Calculated properties

Task: estimate the BLYP result for a sheet of TiSnS2Se2 (on the lattice of HfSnS2Se2).
Answer: work function 5.89 eV

Q: What does HSE06@PBE give for a sheet of indium aluminum gallium selenide In$_3$Al$_2$GaSe$_6$ (remark: doubtful)?
A: The ionization potential is 6.57 eV.

Q: What does MACE-MPA-0 (machine-learned potential) give for intermetallic FePt$_3$Co$_2$ (#47)?
A: The formation energy is -0.14 eV/atom.

Task: estimate the MACE-MPA-0 (machine-learned potential) result for ordered Si$_{0.5}$Ge$_{0.5}$ (#166) (-1% biaxial strain in the (11-20) plane) (remark: without LO-TO splitting).
Answer: highest zone-center phonon 414 cm-1
As measured, Si0.5Ge0.5 (diamond-type random alloy, Fd-3m) has a highest zone-centre phonon of 490 cm⁻¹ (film, 300 K, Raman scattering).

Q: What does GGA-PBE give for ordered CuIn$_{0.5}$Al$_{0.5}$O$_2$ (#166) (+1% uniaxial strain along [0001])?
A: The computed smallest direct gap is 1.345 eV.

Q: What does GGA-PBE give for TiSiC$_2$ (#156) (remark: doubtful: it includes the strain energy of another functional's geometry)?
A: The formation energy is -0.15 eV/atom.

Q: What does DFT-LDA give for Sn2GeSi (Pmm2) (-0.5% biaxial strain in the (001) plane)?
A: The volume is 26.7 Å³/atom.

Q: What does GW (G0W0@PBE) give for ordered CuAl$_{0.5}$Ga$_{0.5}$O$_2$ (#164)?
A: The computed smallest direct gap is 3.045 eV.

Q: What does r²SCAN+rVV10 give for ordered Al$_{0.5}$In$_{0.5}$ (#227)?
A: The density of states within about 0.4 eV of the Fermi level is 0.433 states/eV per atom.

Task: estimate the r²SCAN result for monoclinic BaBiO$_3$ (#12) (+0.5% biaxial strain in the (001) plane).
Answer: volume 16.7 Å³/atom
Measurements on unstrained BaBiO3 (C2/m) find a volume of 16.51 Å³/atom (diffraction).

Q: What does PET-OMat-S (machine-learned potential) give for intermetallic Mg$_{10}$LiPb (#189)?
A: The elastic constant C44 is 14.74 GPa.

Q: What does GGA-PBEsol give for intermetallic PdCo$_2$MnNi$_4$ (#115)?
A: The magnetic moment is 1.12 μB/atom.

Task: estimate the GGA-PBEsol result for intermetallic RuPtAgAl (#216).
Answer: bulk modulus 206 GPa

Q: What does GW (G0W0@PBE) give for CsGeI2Br (Pmmm) (+1.6% biaxial strain in the (001) plane)?
A: The computed band gap is 2.29 eV.

Task: estimate the GGA-PBEsol result for ordered Hf$_{0.125}$Ti$_{0.875}$Si (#6) (-4.5% biaxial strain in the (001) plane, other dimensions held).
Answer: mean distance to the nearest neighbour 2.390 Å, shortest distance from Ti to its first shell of neighbours 2.442 Å and longest distance from Ti to its first shell of neighbours 2.740 Å

Task: estimate the PET-MAD-S 1.6 (machine-learned potential) result for Sn$_4$GeC$_3$ (#215).
Answer: Vickers hardness (empirical estimate) 7.818 GPa, longitudinal speed of sound in a polycrystal 5.130 km/s, transverse speed of sound in a polycrystal 2.836 km/s and elastic Debye temperature 353.7 K